| Formula | Space group | Case | measured | Theory | Remark | Result |
|---|---|---|---|---|---|---|
| diamond-cubic Ge | Fd-3m | (110) surface, 8.1 Å film, hydrogen-capped | - | AM05 | - | ionization potential 4.3 eV |
| NbPS | Immm | - | volume = 16.08 Å³/atom (diffraction) | PBE | - | volume 16 Å³ per atom |
| zinc blende HgS(110) surface | - | 16.6 Å film | HgS (F-43m): optical gap = 0.54 eV (film, absorption edge from transmission and reflection) | LDA | - | theoretical smallest direct gap 0.147 eV |
| rhombohedral Li3InGa(11-20) surface | R3m | 6.9 Å film | - | RPBE | - | work function 3.4 eV |
| rhombohedral TiSiC2 | R3m | neutral interstitial carbon, 28-atom cell | - | LAK | - | theoretical widest gap near the Fermi level 0.297 eV; theoretical gap between filled and empty levels 0.297 eV |
| monoclinic ordered Si1.5Ge0.5C | Cc | - | - | PBEsol | - | shear modulus (Hill average) 116.9 GPa; Young's modulus (Hill average) 278.9 GPa; Poisson's ratio (Hill average) 0.193; Vickers hardness (empirical estimate) 17.65 GPa; longitudinal speed of sound in a polycrystal 9.001 km/s; transverse speed of sound in a polycrystal 5.550 km/s |
| trigonal BiSbI6 | P312 | sheet, 3 layers | - | PBE+D3(BJ) | - | electron affinity 4.0 eV |
| cubic Sn3PbTe4 | Pm-3m | - | - | r2SCAN+rVV10 | - | volume 32 Å³ per atom |
| trigonal Cd3Zn3S4Se2 | P3m1 | neutral vacancy on the zinc sublattice (next to 1 S and 3 Se), 36-atom cell | - | LDA | doubtful: the moment doesn't fit the electron count, so bands are partly filled on this k-mesh | net spin moment of the cell 1.145 μB; largest spin moment on one atom 0.245 μB |
| monoclinic ordered BiSbSe1.5Te1.5(010) surface | Cm | 4.2 Å film | - | PBE | - | theoretical smallest direct gap 1.542 eV |
| TaWGe2Si2 | - | (100) film, about 8 Å thick (on the ordered crystal's own axes), with Zr for the outermost Ge | - | PBE | doubtful | density of states within about 0.2 eV of the Fermi level 0.608 states/eV per atom |
| trigonal ordered W0.5Mo0.5SeTe | P3m1 | neutral vacancy on the selenium sublattice (site 3 of 4), 36-atom cell | - | PBEsol | - | theoretical gap between filled and empty levels 0.000 eV |
| GaF3 | R-3c | (10-10) surface, 7.2 Å film | - | SevenNet-0 (machine-learned potential) | - | surface energy 0.5 J/m² |
| monoclinic WMo2(010) surface | C2/m | 6.6 Å film | - | PBEsol | - | surface energy 3.4 J/m² |
| orthorhombic TiVO4 | Cmmm | - | - | LDA | - | density of states within about 0.2 eV of the Fermi level 0.512 states/eV per atom; spin polarisation near the Fermi level 89.11 %; largest spin moment on one atom 0.891 μB |
| monoclinic Hf4PtS8Se2 | Cm | sheet, 1 layer | - | PBE | - | ionization potential 6.0 eV |
| monoclinic ordered GaAs0.8Sb0.2 | Cm | - | - | PET-MAD-S 1.6 (machine-learned potential) | - | elastic Debye temperature 307.2 K |
| tetragonal ordered Ba0.5Sr0.5O | P4/mmm | - | - | revPBE | - | theoretical smallest direct gap 2.506 eV |
| monoclinic ordered Ge0.8Si0.2(100) surface | C2/m | 11.5 Å film, hydrogen-capped | - | PBEsol | - | ionization potential 4.5 eV |
| polar orthorhombic HfO2(100) surface | Pca21 | 7.8 Å film | bulk HfO2 (monoclinic, P21/c): smallest direct gap = 5.61 eV (powder, 300 K, diffuse reflectance) | PBEsol | - | theoretical smallest direct gap 4.124 eV |
| trigonal TaNbC | P3m1 | - | - | r2SCAN | - | volume 14 Å³ per atom |
| monoclinic ZnSiO3 | C2/m | - | ZnSiO3 (C2/c): volume = 11.05 Å³/atom (diffraction) | rigid-ion Morse (force field) | doubtful: it relaxed to a cell whose proportions differ from the given one's by over 8% | volume 11 Å³ per atom |
| w-AlN | - | - | a = 3.112, c = 4.982 Å (wurtzite), density = 3.25 g/cm³ (hexagonal, 293 K) | r2SCAN | - | lattice constant a 3.107 Å; lattice constant c 4.979 Å; density 3.271 g/cm³; mean distance to the nearest neighbour 1.888 Å; shortest distance between two atoms 1.888 Å |
| monoclinic Fe4Ni(100) surface | C2/m | 11.5 Å film | - | PBEsol | - | net moment 2.2 μB per atom |
| CdZnSSe | R3m | Al substituting for Zn, 1 in 7 | - | PET-OMAD-S+D3(BJ) (machine-learned potential) | - | substitution energy 0.0 eV |
| TiS | P63/mmc | (10-10) surface, 8.5 Å film | - | PBEsol | - | density of states within about 0.2 eV of the Fermi level 1.168 states/eV per atom |
| Pd | - | (001) film, about 10 Å thick, with Cu for the outermost Pd | - | PBE | - | work function 4.1 eV |
| cubic ordered KBr0.75Cl0.25 | Im-3m | substitutional sulfur on the bromine site, 1 in 12 | - | PBE+D3(BJ) | doubtful: it includes the strain energy of another functional's geometry | substitution energy 3.1 eV |
| cubic BaPtSi | P213 | substitutional gold on the platinum site, 1 in 8 | - | MACE-MPA-0 (machine-learned potential) | - | substitution energy 1.1 eV |
| orthorhombic CoFe(100) surface | Cmmm | 4.2 Å film | - | WC | - | net moment 2.3 μB per atom |
| monoclinic Cr3Te4(110) surface | C2/m | 11.2 Å film | - | HSE06 | - | largest spin moment on one atom 3.544 μB |
| tetragonal LaCuGa3 | I4mm | substitutional silver on the copper site, 1 in 5 | - | PBEsol | - | lattice constant a 4.270 Å; lattice constant c 10.36 Å; mean distance from the doped site to its 5 nearest neighbours 2.544 Å; change in volume per atom 1.683 % |